Computed values

According to r2SCAN meta-GGA, F₆InIr (space group Fm-3m) has a net magnetization of 0.00 μB per atom.

At the r2SCAN+rVV10 level, Na2Sn(OH)6 (space group R-3) shows a computed electronic band gap of an unsupported layer of 4.73 eV.

At the r2SCAN meta-GGA level, tavorite-type lithium vanadium fluorophosphate shows a maximum atomic magnetic moment μ_max of 1.55 Bohr magnetons, a saturation magnetization of 0.27 T and a FM stabilisation energy against the most favourable competing order of 1 meV per magnetic atom.

According to r2SCAN+U, AlCrO₄Zn (space group P-4m2) has a volume of 9.9 Å³/atom.

At the r2SCAN+rVV10 level, SbSe₆Y₃ (space group P2₁/m) shows an E_f of -1.64 eV atom⁻¹.

At the r2SCAN+rVV10 level, TlFe4S4 (space group I4/mmm) shows a maximum atomic magnetic moment μ_max of 2.77 Bohr magnetons, a saturation magnetization of 0.00 T, a Fermi-level spin polarization magnitude of 0.0 % and a FM stabilisation energy against the most favourable competing order of -155 meV per magnetic atom.

At the r2SCAN+U level, CrF₆Mg (space group R-3) shows a volume of 12.0 Å³/atom. When it is measured, the volume is 12.29 Å³/atom (diffraction).

According to DFT (PBE), Fe₆Ge₄NbSi₂ (space group P6/mmm) has a volume of 12.9 Å³/atom.

At the r2SCAN+rVV10 level, potassium hexabromostannate (K₂SnBr₆) (space group P4/mnc) shows a volume of 31.8 Å³/atom.

At the r2SCAN meta-GGA level, BeF₆NaY (space group P2₁/m) shows a net magnetization of 0.00 μB per atom.

At the r2SCAN+rVV10 level, As₂CsCu₃Mn (space group Pnma) shows a volume of 19.8 Å³/atom.

According to r2SCAN+U, Br₂F₅FeTi (space group Cmmm) has a volume of 20.6 Å³/atom.

At the r2SCAN+rVV10 level, Cs2AgNbSe4 (space group Fddd) shows an E_f of -1.12 eV atom⁻¹.

According to r2SCAN+rVV10, CsCaCl3 (space group R-3c) has an E_f of -2.69 eV atom⁻¹.

At the r2SCAN meta-GGA level, B₂LuRu₃ (space group P6/mmm) shows a calculated density of 10.75 g/cm^3 and a N(E_F) of 0.57 per eV per atom.

According to HSEsol, SrCuScTe3 (space group Cmcm) has a computed minimum direct energy gap of 1.14 eV, a computed band gap including spin-orbit coupling of 0.56 eV, a calculated density of 5.94 g/cm^3 and a signed distance to the hull of all other phases (positive above) of -17 meV/atom.